Calculated properties

1. Cu2Se3Si in Cc, +3% (100) biaxial strain: LC-ωPBE E_onset (α = 10 μm⁻¹) 6.118 eV, R at 589 nm 15.42 %, refractive index n (λ = 589 nm) 2.293, optical constant k at λ = 589 nm 0.000, refractive index n (λ = 193 nm) 3.386, optical constant k at λ = 193 nm 0.668
2. Cu3In2Pd3SbSn in Pm: r2SCAN a-axis lattice constant 5.417 Å, length of lattice vector b 4.373 Å, lattice parameter c 7.567 Å, ρ 9.079 g/cm³, mean nearest-neighbour distance 2.604 Å, conventional-cell β 90.38 deg
3. Ba4Hf3O10 in I4/mmm: PBEsol (remark: doubtful) orientationally averaged effective hole mass (harmonic average) 1.412 m_e
4. BMnPb in P2_1/m, moments aligned in the same direction: LDA magnetic moment per atom 0.6 μB per atom
5. CoGaGe in P4/nmm, -2.4% (001) biaxial strain: rMS-RPBEl magnetic moment per atom 0.2 μB per atom
6. Cd2Co2La4Zn in Pm, -3% (001) biaxial strain: PBEsol calculated band gap 0.0 eV
7. Nb2Ti in P6_3/mmc: HSE06 N(E) within ~0.4 eV of EF 1.230 states/eV per atom
8. BaBi2S6 in P-31m: PBEsol (remark: without LO-TO splitting) highest phonon wavenumber at q = 0 (without LO–TO splitting) 290 cm-1
9. Li3MgRh4Zn4 in Cm: r2SCAN+SOC ΔEf -0.3 eV atom⁻¹
10. Ca2PtRh3 in R-3m: PBEsol+DMFT largest screened d-shell local moment in the paramagnetic phase 0.125 μ_B, maximum instantaneous local moment of a d shell 1.167 μ_B, effective mass enhancement 1.219
11. Ag3As2O8Sc in C2/m, +0.8% (100) biaxial strain: PBEsol average electron effective mass 0.36 m_e
12. O10RhSi4 in P4/ncc: rVV10 ΔEf -2.3 eV atom⁻¹
13. Ta3Co7FeAl in P3m1: SevenNet-0 (machine-learned potential) bulk modulus B 206 GPa
14. Ga4P3Sb in P6_3mc: HSE06 calculated Eg (direct) 1.275 eV
15. Al3GaLa2Rh4 in P-4m2: PET-OMat-S (machine-learned potential) arithmetic mean of the Voigt and Reuss shear moduli 26.21 GPa, modulus of elasticity (Hill average) 72.81 GPa, single-crystal elastic constant C11 154.8 GPa, single-crystal elastic constant C12 84.52 GPa, single-crystal elastic constant C13 86.97 GPa, single-crystal elastic constant C33 156.0 GPa
16. L12 Fe3Pt in Pm-3m, +4.5% [110] uniaxial strain: MACE-MPA-0 (machine-learned potential) cell volume per atom 13 A^3/atom [experiment: unstrained Fe3Pt (Pm-3m): volume 12.97 Å³/atom (diffraction)]
17. CoN5Zr4 in I4/m: PBEsol+DMFT (remark: not the ground state) largest screened d-shell local moment in the paramagnetic phase 1.875 μ_B, maximum instantaneous local moment of a d shell 1.967 μ_B
18. As2PTa2 in Cm: PET-OMat-S (machine-learned potential) bulk modulus B 116 GPa
19. AgAl2Cu2Rh3 in Pmmm: PBEsol ΔEf -0.4 eV atom⁻¹
20. SeTe7V4 in P3m1: vdW-DF2 cell volume per atom 30 A^3/atom
21. Al2S2Se3 in Cm, +2% uniaxial deformation along [010], cell otherwise fixed: r2SCAN average electron effective mass 0.68 m_e
22. ReTe2 in P-6m2: r2SCAN+rVV10 cell volume per atom 28 A^3/atom
23. AlPRb in C2/m, +0.8% [010] uniaxial strain: TASK average electron effective mass 0.59 m_e
24. Mn3TiV6Zr2 in Immm, +0.5% [001] uniaxial strain: PBEsol N(E) within ~0.4 eV of EF 1.065 states/eV per atom, E_strain 0.280 meV atom⁻¹, uniaxial stress (tension positive) 1.114 GPa